Simulation summary

WN (P63mc), +2% uniaxial strain along [0001], other dimensions held; PET-OMat-S (machine-learned potential); strain energy: 8.851 meV/atom; uniaxial normal stress (compression negative): 13.39 GPa
YSc2N3 (P-3m1); GGA-PBE; E_f: -1.81 eV atom⁻¹
Ga4SbAs3 (P-43m); GFN1-xTB (tight binding); bulk modulus K: 57 GPa
YNiSb (F-43m); GGA-PBE (remark: doubtful: the gap is so narrow that the bands may be inverted); hole effective mass (harmonic mean over directions): 0.240 m0
HfZrO4 (Pc); r²SCAN; electron effective mass m*: 1.68 m0
SnReS3Se (P3m1), at 0.5 GPa; rVV10; DOS at the Fermi level: 0.402 states/eV per atom; electron spin polarization in an energy window around EF: 75.47 %; largest local magnetic moment (spin contribution): 0.829 μB
tetragonal CsO2 (I4/mmm), -2% biaxial strain in the (001) plane; r²SCAN (remark: without LO-TO splitting); ω_max(Γ): 1206 cm^-1 [observed: unstrained CsO2 (I4/mmm): highest zone-centre phonon 1134 cm⁻¹ (powder, 295 K, Raman)]
MgSnO2 (P2_1/m); PBE+D3(BJ); calculated minimum direct band gap: 2.336 eV
InCrO3 (Pna2_1); GGA-PBE; cell parameter a: 5.415 Å; b-axis length: 5.287 Å; c: 7.619 Å; density ρ: 6.541 g/cm^3; average nearest-neighbor distance: 2.028 Å; minimum first-shell distance around In: 2.162 Å
TiGe (F-43m), on the lattice of PbGe; GGA-PBE; average nearest-neighbor distance: 2.788 Å; Ti-site bond length averaged over the 4 nearest neighbours: 2.788 Å
PbBPF10 (P-62m); PBE0@PBE; calculated bandgap: 8.85 eV
WSnS2Se2 (Cm); optB88-vdW; electronic density of states near the Fermi level (within about 0.2 eV): 0.287 states/eV per atom
ZrVTi2Si4 (Pmm2); PW91; calculated bandgap: 0.00 eV
AlBN2 (R3m), +0.5% uniaxial strain along [0001]; GGA-PBEsol; volume per atom: 8.2 Å³/atom
NaBiTe2 (P4/mmm); GGA-PBE (remark: doubtful); average Fermi velocity: 3.297 10⁵ m/s
KCaCO3F (P-6m2); PBE+D3; calculated minimum direct band gap: 4.503 eV